DFT results

1. γ-nickel(II) orthosilicate, +1.6% isotropic strain within the (110) plane: TASK computed band gap Eg 2.10 eV
2. GeSc2STe3 (space group R3m), -0.5% biaxial strain in the (0001) plane: r²SCAN+rVV10 (remark: without LO-TO splitting) highest optical phonon frequency at Γ 292 cm-1
3. AuNiO₂ (gold nickel oxide) (space group R3̄m, no. 166): PBEsol+SOC magnetization M 0.22 μ_B/atom
4. Ba₂HfOS₃ (space group Immm, no. 71): PBEsol heat of formation -2.36 eV atom⁻¹
5. InHCl (space group I4/mmm), at 4 GPa: HSE06 (remark: doubtful: two programs disagree under PBEsol) c-axis lattice parameter 15.19 Å, mean distance to the closest neighbouring atom 2.029 Å, smallest first-neighbour distance of chlorine 2.481 Å, change in cell volume -33.60 %
6. Ba-Ni-Cu compound BaNiCu₂ (space group R3m, no. 160): AM05 heat of formation 0.02 eV atom⁻¹
7. Pt-Ni-Cu-Al compound PtNiCuAl₃ (space group P4mm, no. 99): r²SCAN+rVV10 mean density of states in a window of roughly ±0.2 eV centred on EF 0.295 states/eV per atom
8. Nb-W compound Nb₂W₃ (space group R3̄m, no. 166): r²SCAN+SOC mean density of states in a window of roughly ±0.2 eV centred on EF 0.481 states/eV per atom
9. PSeCl (space group P3m1, no. 156), lattice fixed to that of AsSeCl: HSE06+D3 wavenumber of the lowest-lying optical phonon at the Brillouin zone centre (negative if imaginary) -82.41 cm-1
10. Hf-Pd-Ni-Cu compound HfPdNiCu (space group Pmmm, no. 47): MS-PBEl heat of formation -0.39 eV atom⁻¹
11. V-Au compound VAu₄ (space group I4/mmm, no. 139), +1.5% isotropic strain within the (001) plane: HSE06 atomic volume 16.7 Å³ per atom
12. Ag₂HgSiTe₄ (space group I4̄2m, no. 121): HSE06 heat of formation -0.20 eV atom⁻¹
13. Rb₃TeF (space group Pm3̄m, no. 221): r2SCAN lattice parameter a 5.523 Å, crystal density 3.971 g/cm^3, mean distance to the closest neighbouring atom 2.990 Å, average distance between Rb and its 2 nearest neighbours 2.762 Å
14. CsTlCu₂Br₂Cl₂ (space group C2, no. 5): r2SCAN (remark: doubtful) electron effective mass m* 3.36 m_0
15. ZrMoSi (zirconium molybdenum silicide) (space group P6̄2m, no. 189): PBEsol (remark: doubtful) electron-phonon resistivity at 300 K 121.7 μΩ-cm
16. Li2GeF6 (space group P-31m): HSE06 atomic volume 9.9 Å³ per atom; vs observed: Li2GeF6 (P321): volume 10.48 Å³/atom (diffraction)
17. Zr₃RhSi₃Ge₂ (space group P6̄2m, no. 189): PBEsol wavenumber of the lowest-lying optical phonon at the Brillouin zone centre (negative if imaginary) -72.38 cm-1
18. ZGP (ZnGeP₂) (space group Pna2₁, no. 33): r2SCAN atomic volume 19.9 Å³ per atom; vs observed: ZnGeP2 (I-42d): volume 20.05 Å³/atom (diffraction)
19. TiNiIn5 (space group P4/mmm): PBEsol mean density of states in a window of roughly ±0.2 eV centred on EF 0.621 states/eV per atom, G_Hill 20.65 GPa, Hill Young's modulus EH 57.29 GPa, elastic stiffness constant C11 126.4 GPa, elastic stiffness constant C12 46.45 GPa, elastic stiffness constant C13 77.28 GPa
20. Ba2Zn2O2SeTe (space group P3m1): PBEsol (remark: without LO-TO splitting) highest optical phonon frequency at Γ 570 cm-1
21. PbSi₅C₆ (space group C222, no. 21): GFN1-xTB (tight binding) electron effective mass m* 0.41 m_0
22. SrAlSi (strontium aluminum silicide) (space group P4/nmm, no. 129): PET-OMat-S (machine-learned potential) (remark: doubtful: it relaxed to a cell whose proportions differ from the given one's by over 8%) heat of formation -0.31 eV atom⁻¹
23. Pd-Au-Ag-In compound PdAuAgIn (space group I4̄m2, no. 119), -1.2% isotropic strain within the (100) plane: SevenNet-0 (machine-learned potential) wavenumber of the lowest-lying optical phonon at the Brillouin zone centre (negative if imaginary) 72.09 cm-1
24. CaAgCuSi₂ (calcium silver copper silicide) (space group F222, no. 22): LDA mean density of states in a window of roughly ±0.4 eV centred on EF 0.320 states/eV per atom